Computed values

Ge₂SnTiO₆ (space group Pmm2) | r²SCAN (remark: doubtful: it includes the strain energy of another functional's geometry) | heat of formation: -1.8 eV atom⁻¹
ZnIn₂TiN₄ (space group P6̄m2) | LDA (remark: doubtful: it includes the strain energy of another functional's geometry) | heat of formation: -0.5 eV atom⁻¹
NbZrP (space group Pnma) | SevenNet-l3i5 (machine-learned potential) | heat of formation: -0.9 eV atom⁻¹
Mg₂Pt (space group P6₂22) | PBE (remark: doubtful: it includes the strain energy of another functional's geometry) | heat of formation: -0.7 eV atom⁻¹; vs expt.: Mg2Pt (I4/mcm): formation enthalpy -195.6 kJ/mol (powder, 298 K, solution calorimetry in tin)
Sr₂RuSnO₆ (space group I4/m) | PBE | heat of formation: -2.0 eV atom⁻¹
AuCu₅Sn₆ (space group P3̄m1) | PET-OMAD-S (machine-learned potential) | heat of formation: -0.1 eV atom⁻¹
TiNbVSi₆ (space group P2) | LDA (remark: doubtful: it includes the strain energy of another functional's geometry) | heat of formation: -0.6 eV atom⁻¹
Pb2CaWO6 (space group Fm-3m) | PBEsol | heat of formation: -2.0 eV atom⁻¹
NbOS (space group Cmmm) | PW91 (remark: doubtful: it includes the strain energy of another functional's geometry) | heat of formation: -1.7 eV atom⁻¹
InGa5PAs5 (space group P3m1) | PBE | heat of formation: -0.3 eV atom⁻¹
BaTaS₃ (space group P6₃/mmc) | r2SCAN+D3(BJ)-ATM (remark: doubtful: it includes the strain energy of another functional's geometry) | heat of formation: -1.8 eV atom⁻¹
6H-zinc sulfide (space group P6₃mc), P63mc configuration 2 prior to optimization | PBEsol | heat of formation: -0.8 eV atom⁻¹; vs expt.: ZnS (sphalerite, F-43m): formation enthalpy -202.9 kJ/mol (298 K)